cubic GaSb, -3% uniaxial strain along [111]; PET-OMAD-S (machine-learned potential) (remark: without LO-TO splitting); top optical phonon 223 cm⁻¹ [measured: GaSb (F-43m): highest zone-centre phonon 226 cm⁻¹ (by Raman scattering, on a bulk sample)]
MgAs2TiS6 [R3]; PBEsol (remark: without LO-TO splitting); top optical phonon 356 cm⁻¹
GaAlPSb [P3m1]; r2SCAN (remark: without LO-TO splitting); top optical phonon 380 cm⁻¹
H2PbMoO6 [R-3]; PET-OMAD-S (machine-learned potential) (remark: without LO-TO splitting); top optical phonon 1303 cm⁻¹
Zr2Ga [I4/mcm]; MACE-MPA-0 (machine-learned potential) (remark: without LO-TO splitting); top optical phonon 161 cm⁻¹
CsCu2Br3 [Cmcm]; PBE (remark: without LO-TO splitting); top optical phonon 200 cm⁻¹
AgF [Pm-3m], +2% biaxial strain in the (001) plane, other dimensions held; PBEsol (remark: without LO-TO splitting); top optical phonon 131 cm⁻¹ [measured: unstrained AgF (NaCl structure, Fm-3m): zone-centre TO phonon 5.1 THz]
MnFePdCo [P4mm]; PET-OMat-S (machine-learned potential) (remark: without LO-TO splitting); top optical phonon 252 cm⁻¹
MgZnCo4O8 [F-43m]; SevenNet-0+D3(BJ) (machine-learned potential) (remark: without LO-TO splitting); top optical phonon 681 cm⁻¹
ZrGeSi2O8 [Imm2]; rigid-ion Morse (force field) (remark: without LO-TO splitting); top optical phonon 1086 cm⁻¹
GaAl3N4 [P-43m], +3.6% shear strain between [001] and [110]; PBEsol (remark: without LO-TO splitting); top optical phonon 709 cm⁻¹
hexagonal Na3Sb [P63/mmc], +1.5% biaxial strain in the (0001) plane; PBEsol (remark: without LO-TO splitting); top optical phonon 203 cm⁻¹